Computed values

Q: What does rev-vdW-DF2 give for ZrNbCN in P4/mmm?
A: The compression modulus is 270 GPa.

Q: What does PBE+D3(BJ) give for Nb2S3Se in #156?
A: The compression modulus is 54 GPa.

Q: What does revPBE give for WMo in Cmmm?
A: The compression modulus is 283 GPa.

Q: What does PET-OMat-S (machine-learned potential) give for MoN (molybdenum mononitride) in #194?
A: The compression modulus is 356 GPa.
Experimentally, MoN (P63mc) has a bulk modulus of 345 GPa (powder, synchrotron X-ray diffraction in a diamond anvil cell).

Q: What does LDA give for AlInPt in #216?
A: The compression modulus is 132 GPa.

Q: What does vdW-DF-cx give for Ge (germanium)?
A: The compression modulus is 64 GPa.
In the lab, it shows a bulk modulus of 75 GPa (4-coordinated).

Q: What does PET-OMat-S+D3(BJ) (machine-learned potential) give for HfSiC2 in #186?
A: The compression modulus is 163 GPa.

Q: What does PET-OMat-S (machine-learned potential) give for MnCo3Fe4 in #229?
A: The compression modulus is 195 GPa.

Q: What does PET-OMat-S (machine-learned potential) give for ZrCe in #166?
A: The compression modulus is 56 GPa.

Task: estimate the SevenNet-l3i5 (machine-learned potential) result for ZnMgO2 in #156.
Answer: compression modulus 120 GPa

Task: estimate the PET-OMAD-S+D3(BJ) (machine-learned potential) result for Al4TeSeS2 in P3m1.
Answer: compression modulus 36 GPa

Q: What does PBE+D3(BJ) give for GaB3P4 in P-43m?
A: The compression modulus is 139 GPa.

Task: estimate the r2SCAN result for fluorite-type lead(II) fluoride.
Answer: compression modulus 77 GPa
Experimentally, PbF2 (Fm-3m) has a bulk modulus of 63 GPa (cubic, 296 K, adiabatic).

Q: What does MACE-MPA-0 (machine-learned potential) give for Ni4Pd2PtMn in #47?
A: The compression modulus is 183 GPa.

Task: estimate the r2SCAN result for Ru in Fm-3m.
Answer: compression modulus 333 GPa
In the lab, Ru (P63/mmc) shows a bulk modulus of 320.8 GPa (298 K, isothermal).

Q: What does MACE-MPA-0 (machine-learned potential) give for Ru2LaNaO6 in #123?
A: The compression modulus is 172 GPa.